[DFT-r2SCAN] O3-type sodium chromium disulfide: largest spin moment on one atom = 3.070 μB [experimental value: ordered moment = 3 μB (O3-type layered, rhombohedral, for Cr, quoted experimental value)]
[r2SCAN+D4] ordered GaTe₀.₅Se₀.₅ (P6̄m2, hexagonal): mean electron mass = 0.13 electron masses
[DFT-PBE] ordered BaHg₀.₅Zn₀.₅O₂ (P4/mmm, tetragonal), neutral O vacancy (6-fold site), biaxially strained by +2% in the (001) plane (ordered-cell indices), supercell of 32 atoms, chemical potentials of the pure elements: defect formation energy = 3.24 eV
[PBEsol+D3(BJ)] SiO2, (100) film, about 8 Å thick: theoretical band gap = 4.57 eV
[DFT-PBE] triiron nitride (P6₃22, hexagonal), neutral N vacancy, 24-atom host supercell: mean outward shift of the defect site's first shell of neighbours = -0.045 Å, largest shift of a host atom = 0.047 Å
[DFT-PBEsol] GdYIn₂O₆ (Cm, monoclinic): net moment = 0.70 μB per atom
[DFT-PBEsol] ordered Al₁.₅Ga₀.₅NAs (Fmm2, orthorhombic): theoretical band gap = 0.00 eV
[DFT-r2SCAN] MoRu (Pm-3m): density of states within about 0.4 eV of the Fermi level = 1.251 states/eV per atom, spin polarisation near the Fermi level = 33.67 %, largest spin moment on one atom = 0.673 μB
[DFT-r2SCAN] Al₂H₃P₃O₉ (P6₃/m, hexagonal), F atom occupying an O lattice site (2-fold site), site fraction 1/18: theoretical widest gap near the Fermi level = 2.715 eV, theoretical gap between filled and empty levels = 2.209 eV
[SevenNet-0+D3(BJ) (machine-learned potential)] tungsten disulfide (P6₃/mmc, hexagonal): volume = 17.4 Å³ per atom [experimental value: volume = 17.68 Å³/atom (diffraction)]
[PET-MAD-S 1.6 (machine-learned potential)] Hf5ZrGa2N2 (Cm): energy of formation = -1.12 eV per atom
[MS2] GeTiO₃ (R3̄, rhombohedral), nanosheet, 2-layer: ionization potential = 5.57 eV
[DFT-PBEsol] ordered Ge₀.₅Si₀.₅O₂ (C2, monoclinic), N atom occupying an O lattice site (site 2 of 5), site fraction 1/24: lattice constant a = 8.918 Å, lattice constant b = 5.059 Å, lattice constant c = 8.427 Å, mean distance from the doped site to its 2 nearest neighbours = 1.701 Å, change in volume per atom = 0.412 %
[vdW-DF-cx] ordered Hf₀.₅Ti₀.₅Si (Pmc2₁, orthorhombic), (010) facet, thickness t = 10.2 Å: work function = 3.73 eV
[DFT-PBE] hcp cobalt (P6₃/mmc, hexagonal), (0001) facet, thickness t = 15.8 Å: density of states within about 0.2 eV of the Fermi level = 0.825 states/eV per atom, spin polarisation near the Fermi level = -63.91 %, largest spin moment on one atom = 1.795 μB
[PW91] ordered In₀.₅AlGa₀.₅O₃ (R3, rhombohedral): energy of formation = -2.40 eV per atom
[PET-MAD-S 1.6 (machine-learned potential)] Zn3F2Br4 (I4/mmm): elastic constant C44 = 8.84 GPa, highest zone-centre vibration of the computed cell = 533.5 cm⁻¹, Poisson's ratio (Hill average) = 0.335, longitudinal speed of sound in a polycrystal = 3.712 km/s, transverse speed of sound in a polycrystal = 1.851 km/s, elastic Debye temperature = 213.8 K
[PW91] CdSe (Fm-3m), (001) surface, 11.5 Å film: work function = 5.25 eV
[optB88-vdW] CrTiHfN3 (Imm2), (010) surface, 6.5 Å film: net moment = 0.41 μB per atom
[TPSS] Ti2AlN (P63/mmc), Ga substituting for Al, 12.5% Ga: density of states within about 0.4 eV of the Fermi level = 0.441 states/eV per atom
[DFT-PBEsol] HfSnS₄ (P2₁, monoclinic) (remark: without LO-TO splitting): top optical phonon = 379 cm⁻¹
[DFT-PBE] VCo₂NiSi₂ (P2₁/m, monoclinic), (010) facet, thickness t = 7.1 Å: density of states within about 0.2 eV of the Fermi level = 0.806 states/eV per atom
[PBE+D3(BJ)] WMoSTe2Se (Pmn21): hole mass (harmonic mean over directions) = 1.116 m_e, energy of mixing from WMoSSe3 and WMoSTe3 in the Pmn21 structure = -17.08 meV/atom
[r2SCAN+rVV10] ordered W₀.₂₅Mo₀.₇₅Te₀.₂₅SSe₀.₇₅ (Pm, monoclinic): hole mass (harmonic mean over directions) = 0.940 m_e, energy of mixing from WMo3S5Se3 and WMo3Te5Se3 in the Pm structure = 1.284 meV/atom
[DFT-PBEsol] hexagonal yttrium oxide (P3̄m1, trigonal), (0001) facet, thickness t = 17.4 Å: ionization potential = 6.36 eV
[DFT-r2SCAN] Ga₃Al₃N₅P (P3m1, trigonal), Zn atom occupying an Al lattice site (site 2 of 3), site fraction 1/9: lattice constant a = 3.238 Å, lattice constant c = 16.24 Å, mean distance from the doped site to its 4 nearest neighbours = 2.081 Å, change in volume per atom = 0.422 %
[vdW-DF-C09] VOClBr (Imm2), sheet, 1 layer: cleavage energy = 0.41 J/m²
[PET-OMat-S+D3(BJ) (machine-learned potential)] HfZrNi2Sn2 (R3m): energy of formation = -0.70 eV per atom
[PBE+D3(BJ)] ordered NbPtS₀.₅Se₃.₅ (Pm, monoclinic): energy of formation = -0.55 eV per atom
[vdW-DF-C09] Ga₃P₂As (I4̄m2, tetragonal), (100) facet, thickness t = 7.8 Å: electron affinity = 4.05 eV
[DFT-r2SCAN] Lu₃ScS₄ (Pm3̄m, cubic), neutral S vacancy (next to 6 Lu), 32-atom host supercell: density of states within about 0.4 eV of the Fermi level = 0.481 states/eV per atom
[DFT-PBEsol] Li2InGa2As (P3m1), Si substituting for Ga (next to 1 As, 3 In and 3 Li), 1 in 12: substitution energy = 0.40 eV